According to PBEsol, HfTiV2O8 (space group Cm) has a lattice constant a of 10.55 angstrom, a b lattice parameter of 3.855 angstrom, a c-axis lattice parameter of 7.475 angstrom, a ρ of 5.359 g cm⁻³, an avg. NN distance rNN of 1.862 angstrom and a conventional-cell β of 111.6 deg.

According to PBE, In2GaAsSb2 (space group P3m1) has a lattice constant a of 4.492 angstrom, a c-axis lattice parameter of 11.01 angstrom, a ρ of 5.331 g cm⁻³, an avg. NN distance rNN of 2.696 angstrom, a shortest center-to-vertex distance in the Ga coordination polyhedron of 2.687 angstrom and a d_max from Ga to its first coordination shell of 2.732 angstrom.

At the PBEsol level, ordered Si0.5Ge0.5 (space group P3m1, no. 156) ((0001) biaxial strain, ε = +1%) shows a lattice constant a of 3.962 angstrom, a c-axis lattice parameter of 12.81 angstrom, a ρ of 3.842 g cm⁻³, an avg. NN distance rNN of 2.395 angstrom, a shortest center-to-vertex distance in the Si coordination polyhedron of 2.350 angstrom and a d_max from Si to its first coordination shell of 2.426 angstrom.

At the PBE+U level, V2Na3CsF12 (space group P-4m2, no. 115) shows a lattice constant a of 6.083 angstrom and a c-axis lattice parameter of 7.796 angstrom.

According to PBEsol, NbTiSr2O6 (space group P4/mmm, no. 123) ((110) biaxial strain, ε = +0.8%) has a lattice constant a of 5.603 angstrom, a c-axis lattice parameter of 4.000 angstrom, a ρ of 5.450 g cm⁻³, an avg. NN distance rNN of 2.144 angstrom, a shortest center-to-vertex distance in the Sr coordination polyhedron of 2.801 angstrom and a d_max from Sr to its first coordination shell of 2.823 angstrom.

At the PBEsol level, Ni7Pt5Fe4 (space group P-4m2, no. 115) shows a lattice constant a of 3.654 angstrom, a c-axis lattice parameter of 14.70 angstrom, a ρ of 13.62 g cm⁻³, an avg. NN distance rNN of 2.563 angstrom, a shortest center-to-vertex distance in the Ni coordination polyhedron of 2.558 angstrom and a d_max from Ni to its first coordination shell of 2.668 angstrom.

According to PBEsol, 14H-SiC (space group P3m1) (+0.8% biaxial strain in the (0001) plane) has a lattice constant a of 3.109 angstrom, a c-axis lattice parameter of 35.24 angstrom, a ρ of 3.159 g cm⁻³, an avg. NN distance rNN of 1.895 angstrom, a shortest center-to-vertex distance in the Si coordination polyhedron of 1.893 angstrom and a d_max from Si to its first coordination shell of 1.901 angstrom. When unstrained SiC (4-layer polytype, P63mc) is measured, the density is 3.21 g/cm³ (ceramic, sintered, mixed 4H/6H, powder with 0.6 wt% O). When unstrained SiC (P3m1) is measured, a = 3.08, c = 35.277 Å (diffraction).

At the PBE+D3(BJ) level, MoWSe2Te2 (space group P-6m2, no. 187) ((0001) biaxial strain, ε = +2.4%) shows a lattice constant a of 3.456 angstrom, a c-axis lattice parameter of 13.12 angstrom, a ρ of 8.476 g cm⁻³, an avg. NN distance rNN of 2.638 angstrom, a shortest center-to-vertex distance in the Se coordination polyhedron of 2.572 angstrom and a d_max from Se to its first coordination shell of 2.572 angstrom.